Calculated properties

Formula, Symmetry, System, Functional, Remark, Result, expt.
Sb2Te3, -, sheet, PBEsol, -, mean nearest-neighbour distance 3.010 Å; thickness d from the bottommost to the topmost atom 7.335 Å; unit-cell parameter a 4.235 Å; mean distance d_avg of the 6 nearest atoms from the Sb site 3.058 Å, -
GeSiO₄, Cmmm, -, r2SCAN, without LO-TO splitting, highest optical phonon frequency at Γ 906 cm-1, -
Cu2NiSn, F-43m, -, PBEsol, doubtful: it includes the strain energy of another functional's geometry, E_form -0.07 eV/atom, "Cu2NiSn (alloy, Fm-3m): formation enthalpy = -56.39 kJ/mol (298 K, tin solution drop calorimetry)"
HfSnSSe₃, P3m1, -, PBE+D3(BJ), -, unit-cell parameter a 3.743 Å; lattice constant c 12.06 Å; density 6.426 g/cm^3; mean nearest-neighbour distance 2.650 Å; shortest bond length from S to its first coordination sphere 2.553 Å; distance from S to its farthest first-shell neighbor 2.553 Å, -
TiPtS₄, P2/m, on the lattice of CrPtS4, LDA (VWN), doubtful, electronic DOS in a window of about ±0.2 eV centered on the Fermi energy 0.241 states/eV per atom, -
NbSnS₂Se₂, P3m1, -, rev-vdW-DF2, -, unit-cell parameter a 3.597 Å; lattice constant c 12.19 Å; density 5.272 g/cm^3; mean nearest-neighbour distance 2.583 Å; shortest bond length from S to its first coordination sphere 2.516 Å; distance from S to its farthest first-shell neighbor 2.577 Å, -
CsPtFeF₅, Imma, -, PBE+U, -, unit-cell parameter a 6.932 Å; cell length b 7.616 Å; lattice constant c 10.88 Å, -
VSbO₅, Amm2, -, LDA, -, cell length b 3.750 Å; lattice constant c 12.48 Å; density 4.933 g/cm^3; mean nearest-neighbour distance 1.811 Å; distance from Sb to its farthest first-shell neighbor 2.049 Å, -
GaAlP₂, P3m1, -2.4% biaxial strain in the (11-20) plane, PBEsol, -, hole effective mass (harmonic mean over directions) 0.332 m₀, -
Ru₂FePb, Fm3̄m, -, r2SCAN, doubtful: it includes the strain energy of another functional's geometry, E_form 0.28 eV/atom, -
TiBr₂, Fm3̄m, -, PBEsol, -, total magnetic moment per atom 0.67 μB/atom, -
CaLaAlO₄, I4mm, +3% biaxial strain in the (110) plane, PBE, -, E_strain 18.62 meV/atom; ⟨σ∥⟩ (tension positive) 7.827 GPa, -
ZnSe, P63/mmc, -, MACE-MPA-0 (machine-learned potential), -, volume 19.4 Å³ per atom, ZnSe (F-43m): volume = 22.76 Å³/atom (diffraction)
In₃GaTe₄, P3m1, -, PBE0, -, computed Eg^dir 1.458 eV, -
LaMn4Al8, I4/mmm, -, PBE, -, E_form -0.31 eV/atom, -
WC-type VN, -, -, GFN1-xTB (tight binding), -, relative energy (rocksalt phase = 0) 126.5 meV/atom, -
rutile HfO2, P42/mnm, -, PET-MAD-S 1.6 (machine-learned potential), -, lowest Γ-point phonon frequency excluding acoustic modes (imaginary reported as negative) 100.5 cm-1, -
Ag₃AsSe₃, R3c, +1.5% biaxial strain in the (0001) plane, mBJ, -, hole effective mass (harmonic mean over directions) 0.393 m₀, -
TiCuAl, I4mm, -, PBE, -, computed band-gap energy 0.00 eV, -
In₂Te₃, -, "two-dimensional structure, +1% biaxial strain in its plane", PBEsol, -, work function Φ 5.43 eV, -
CsAuSe, Cmcm, +3.6% uniaxial strain along [100], GW (G0W0 from PBE), -, computed Eg^dir 3.251 eV, -
CdS, P6₃mc, +0.5% biaxial strain in the (10-10) plane, SevenNet-l3i5 (machine-learned potential), -, volume 26.3 Å³ per atom, unstrained CdS (F-43m): volume = 24.81 Å³/atom (diffraction)
Ga₄PAs₃, I4̄2m, on the lattice of In4PAs3, mBJ, -, computed band-gap energy 0.17 eV, "Ga4PAs3 (alloy, F-43m): band gap = 1.72 eV (film, photoluminescence)"
Zr₂TiVC₄, Pmmm, +2% uniaxial strain along [100], PBE, -, distance from C to its farthest first-shell neighbor 2.306 Å; ⟨ε⊥⟩ -0.413 %, -
2H-CuAlO₂, P6₃/mmc, at 12 GPa, PBEsol, -, unit-cell parameter a 2.779 Å; lattice constant c 11.17 Å; density 5.447 g/cm^3; mean nearest-neighbour distance 1.839 Å; shortest bond length from Al to its first coordination sphere 1.872 Å; distance from Al to its farthest first-shell neighbor 1.872 Å, "CuAlO2 (delafossite, 2H, P63/mmc) at ambient pressure: a = 2.863, c = 11.314 Å; CuAlO2 (delafossite, R-3m) at ambient pressure: density = 5.06 g/cm³"
SnGeSTe, R3m, -, r2SCAN, -, hole effective mass (harmonic mean over directions) 0.310 m₀, -
LaNiLi, P-62m, -1.2% uniaxial strain along [0001], PBE+SOC, -, computed band-gap energy 0.00 eV, -
ZrSn₂N₄, R3m, -, HSE06@PBE, -, computed Eg^dir 1.991 eV, -
Ni₃Al₂Sb₂, Cm, +2.4% shear strain between [001] and [010], PBE, -, electronic DOS in a window of about ±0.2 eV centered on the Fermi energy 0.419 states/eV per atom; E_strain 1.945 meV/atom; shear stress 1.573 GPa, -
In₂Al₂O₃S₃, R3, at 10 GPa, RPBE, -, electronic DOS in a window of about ±0.2 eV centered on the Fermi energy 0.157 states/eV per atom, -
In₂Ga₂SSe₃, R3m, -1.6% biaxial strain in the (0001) plane, PBE+D3(BJ), -, E_strain 4.139 meV/atom; ⟨σ∥⟩ (tension positive) -1.568 GPa, -
TiHfCN, P4/mmm, "+1.6% uniaxial strain along [001], other dimensions held", PBEsol, -, electronic DOS in a window of about ±0.2 eV centered on the Fermi energy 0.309 states/eV per atom; average band velocity magnitude at EF 6.402 10⁵ m/s; E_strain 5.236 meV/atom; applied uniaxial stress (σ > 0 for tension) 9.216 GPa, -